1. Ca4Te3Se (space group Pm-3m): SevenNet-0 (machine-learned potential) volume 31.4 Å³ per atom
2. Mg2NF (space group R3m): DFT (PBEsol) volume 13.3 Å³ per atom [lab value: Mg2NF (I41/amd): volume = 11.00 Å³/atom (diffraction)]
3. WMo6CrN8 (space group Pm), -1% biaxial strain in the (001) plane: DFT (LDA) volume 9.3 Å³ per atom
4. RuIrO4 (space group Cmmm), -1.5% biaxial strain in the (100) plane: DFT (PBEsol) volume 10.2 Å³ per atom
5. CoRh2Ni3Al6 (space group Pmm2): AM05 volume 12.2 Å³ per atom
6. K3TeF (space group Pm-3m), (001) plane strained biaxially by +1.2%: PET-OMat-S (machine-learned potential) volume 30.8 Å³ per atom
7. YGaAlN3 (space group P3m1): DFT (PBEsol) volume 13.1 Å³ per atom
8. TiW (space group Pm-3m), [111] axis strained uniaxially by +2.4%: DFT (r2SCAN) volume 16.0 Å³ per atom
9. Sb (space group Pm-3m): DFT (PBEsol) volume 28.7 Å³ per atom [lab value: volume = 31.55 Å³/atom (diffraction)]
10. WO3 (space group Pm-3m): SevenNet-l3i5 (machine-learned potential) volume 14.4 Å³ per atom [lab value: WO3 (P21/c): volume = 13.22 Å³/atom (diffraction)]
11. GeSb (space group Fm-3m), (001) plane strained biaxially by +3%: DFT (r2SCAN) volume 25.2 Å³ per atom
12. GeBiSbS4 (space group I-4m2): PET-MAD-S 1.6 (machine-learned potential) volume 24.1 Å³ per atom
13. Na2PdC2 (space group P-3m1): DFT (PBE) volume 18.5 Å³ per atom
14. CuAlO2 (space group P3m1): SevenNet-0 (machine-learned potential) volume 11.3 Å³ per atom [lab value: CuAlO2 (R-3m): volume = 10.04 Å³/atom (diffraction)]
15. Ti2ZrVSi4 (space group Pmmm): PET-OMAD-S (machine-learned potential) volume 14.6 Å³ per atom
16. quartz (SiO2) (space group P3121), (0001) plane strained biaxially by -1%: DFT (PBEsol) volume 12.6 Å³ per atom [lab value: unstrained SiO2 (P3221): volume = 12.55 Å³/atom (diffraction)]